Computed values

According to MACE-MPA-0 (machine-learned potential), monoclinic Pb₃Sn₃SeS₅ (Cm) (-0.75% biaxial strain in the (100) plane) has a strain energy Es of 0.364 meV atom⁻¹ and a half-trace of the in-plane stress tensor (compression negative) of -0.283 GPa.

At the SevenNet-l3i5+D3(BJ) (machine-learned potential) level, rhombohedral HgIn₄As₄Te (R3m) (remark: without LO-TO splitting) shows a top zone-centre optical mode of 206 cm-1.

At the vdW-DF3-opt1 level, orthorhombic ZrRhPdCu (Pmmm) shows an electronic density of states near the Fermi level (within about 0.2 eV) of 0.211 states/eV per atom and a Fermi-surface average of vF of 4.004 10⁵ m/s.

According to r2SCAN, orthorhombic La₃As₂Se (Immm) has a lowest zone-center optical phonon frequency (negative if imaginary) of 87.86 cm-1.

At the SG4 level, tetragonal CsRbNa₂S₂ (P4mm) shows a calculated bandgap of 2.39 eV.

When unstrained MgSiO3 (R-3) is measured, the highest zone-centre phonon is 802 cm⁻¹ (powder, 293 K, Raman spectroscopy). According to HSE06, high-pressure clinoenstatite (MgSiO3) (C2/c) (-2.25% biaxial strain in the (001) plane, other dimensions held) (remark: without LO-TO splitting) has a top zone-centre optical mode of 1107 cm-1.

At the PBEsol level, hexagonal InVSe₂ (P6̄m2) (+1.5% shear strain between [0001] and [1-100]) shows an electronic density of states near the Fermi level (within about 0.2 eV) of 0.510 states/eV per atom, a Fermi-surface average of vF of 3.575 10⁵ m/s, a strain energy Es of 0.178 meV atom⁻¹ and a stress in shear of 0.177 GPa.

According to MS-B86bl, rhombohedral TiV₂MoO₆ (R3) (+2.4% biaxial strain in the (11-20) plane) (remark: doubtful) has a maximum site-projected spin moment of 1.984 μB.

At the rMGGAC level, RhPt5 (Cmmm) (+1.5% biaxial strain in the (010) plane) shows a calculated bandgap of 0.00 eV.

At the PBEsol level, trigonal MgCd₂ZnSe₄ (P3m1) (remark: doubtful) shows an average high-frequency dielectric constant of 6.815, an orientation-averaged phonon thermal conductivity at 300 K of 4.744 W/(m K), a lattice thermal conductivity κ⊥ (normal to c) at 300 K of 5.176 W/(m K), a c-axis component of the lattice thermal conductivity tensor at 300 K of 3.880 W/(m K), an average κL at 300 K (isotopically pure) of 4.864 W/(m K) and a static refractive index n(0) averaged over directions of 2.611.

At the HSE06 level, monoclinic KLi₅F₆ (C2/m) (remark: doubtful: the cell and its end members may not have kept one structure) shows an E_mix (ref. KF and LiF, both Fm3̄m) of 116.2 meV atom⁻¹.

In the lab, unstrained ZnGeN2 (orthorhombic, Pna21) shows a band gap of 3.3 eV (direct). According to PBEsol, β-NaFeO2-type ZnGeN₂ (-2% uniaxial strain along [100]) has a calculated bandgap of 1.78 eV.

According to HSE06, zircon-type LuVO4 (I41/amd) has a lowest zone-center optical phonon frequency (negative if imaginary) of 105.5 cm-1.

According to optPBE-vdW, MgPtCuTl (F-43m) has an atomic volume of 17.7 Å^3/atom.

In experiments on unstrained ZrO2 (monoclinic, P21/c), the smallest direct gap is 5.3 eV (electron energy loss spectroscopy). At the HSE06 level, anatase-type ZrO₂ (I4₁/amd) (+2.4% biaxial strain in the (110) plane) shows a calculated minimum direct energy gap of 5.686 eV.

At the SevenNet-0 (machine-learned potential) level, trigonal MgBi₂O₆ (P3̄1m) shows an elastic stiffness constant C44 of 39.18 GPa, a Poisson's ratio from the Hill-averaged bulk and shear moduli of 0.299, a polycrystalline longitudinal elastic wave velocity vl of 4.380 km s⁻¹, a shear sound speed (polycrystalline) of 2.345 km s⁻¹ and a Debye temperature derived from elastic moduli of 327.6 K.

At the AM05 level, cubic CoN (F4̄3m) (at 12 GPa) shows a calculated bandgap of 0.00 eV.

According to LDA, trigonal ZrTi₂Se₆ (P3̄m1) (-2.4% uniaxial strain along [1-100]) has an electronic density of states near the Fermi level (within about 0.2 eV) of 0.290 states/eV per atom.

According to HSEsol+SOC, monoclinic SnSi₃Ge₂N₈ (Pm) has a CBM effective mass of 0.37 mₑ.

At the PBEsol level, trigonal RbLaSnBr₆ (P312) (remark: without LO-TO splitting) shows a top zone-centre optical mode of 166 cm-1.

According to SevenNet-0 (machine-learned potential), monoclinic Mg₂La₂Ag₃AuAl₂ (C2) (remark: without LO-TO splitting) has a top zone-centre optical mode of 246 cm-1.

At the r2SCAN level, BaSrTa2N2S4 (I4mm) shows a density of 6.071 g/cm3, an avg. NN distance rNN of 2.345 angstrom, a unit-cell parameter a of 6.940 angstrom, a cell parameter along the c axis of 8.440 angstrom and an average nearest-neighbor distance at the 2-coordinate S site of 2.491 angstrom.

At the PBEsol level, trigonal In₃GaB₂P₆ (P3m1) shows an elastic stiffness constant C44 of 35.42 GPa, a Poisson's ratio from the Hill-averaged bulk and shear moduli of 0.294, a Vickers hardness predicted by an empirical model of 5.862 GPa, a polycrystalline longitudinal elastic wave velocity vl of 5.506 km s⁻¹, a shear sound speed (polycrystalline) of 2.975 km s⁻¹ and a Debye temperature derived from elastic moduli of 366.6 K.

At the PBEsol level, orthorhombic YGaAl₃N₅ (Imm2) shows a formation enthalpy of -1.18 eV/atom.

At the SevenNet-0 (machine-learned potential) level, PdNiCuSn (I-4m2) (remark: without LO-TO splitting) shows a top zone-centre optical mode of 187 cm-1.

At the HSE06 level, 3R-CuGaO₂ (+1% biaxial strain in the (10-10) plane, other dimensions held) shows a lowest zone-center optical phonon frequency (negative if imaginary) of 129.3 cm-1.

According to r2SCAN, monoclinic ZnGa₂Se₂ (C2/m) (on the lattice of HgGa2Se2) has a calculated minimum direct energy gap of 1.557 eV.

According to HSE06, trigonal Cd₃ZnS₃Te (P3m1) has a calculated bandgap of 0.63 eV.

According to HISS, monoclinic Ti₂HgI₂Br₂ (C2/m) has a calculated minimum direct energy gap of 0.397 eV.

At the SevenNet-l3i5 (machine-learned potential) level, Hf3Co2Cu (P4/mmm) shows an atomic volume of 16.1 Å^3/atom.

At the PBEsol level, cubic PdCoIn₂ (Fm3̄m) shows an elastic stiffness constant C12 of 130.2 GPa, an elastic stiffness constant C44 of 66.75 GPa, a maximum site-projected spin moment of 0.828 μB and a Poisson's ratio from the Hill-averaged bulk and shear moduli of 0.391.

At the MS-B86bl level, cubic Zr₃Ga (Pm3̄n) (on the lattice of Ti3Ga) shows an electronic density of states near the Fermi level (within about 0.2 eV) of 0.994 states/eV per atom.